DFT-LDA gives RuRh (P-3m1) a volume of 13 Å³ per atom.
DFT (PBEsol) gives ordered Si0.5Ge0.25Sn0.25 (P-4m2) (+2% (001) biaxial strain) an elastic constant C44 of 53.88 GPa, an energy relative to the unstrained cell of 6.890 meV/atom, a mean in-plane stress, positive in tension of 2.213 GPa, a Poisson's ratio (Hill average) of 0.219, a longitudinal speed of sound in a polycrystal of 5.324 km/s and a transverse speed of sound in a polycrystal of 3.192 km/s.
DFT (PBE) predicts that SrRh2 (Fd-3m) has a volume of 19 Å³ per atom.
In experiments on TiO2 (I41/amd), the thermal conductivity is 13.9 W/(m K) (film, 345 nm, in the basal plane, 295 K, beam-offset time-domain thermoreflectance) and the thermal conductivity is 4.3 W/(m K) (film, 345 nm, along c, 295 K, time-domain thermoreflectance). In experiments on TiO2 (anatase, I41/amd), the thermal conductivity is 5.7 W/(m K) (300 nm polycrystalline sputtered film, through-thickness, electrical conductivity below 3 S/m, pulsed light heating thermoreflectance). PET-OMAD-S (machine-learned potential) gives anatase (titanium(IV) oxide) (at a pressure of 3 GPa) a lowest optical phonon at the zone centre (negative if imaginary) of 134.5 cm⁻¹, a mean lattice thermal conductivity at 300 K of 9.468 W/(m K), a lattice thermal conductivity across the c axis at 300 K of 11.30 W/(m K), a lattice thermal conductivity along the c axis at 300 K of 5.797 W/(m K) and a mean lattice thermal conductivity at 300 K with a single isotope of each element of 9.497 W/(m K).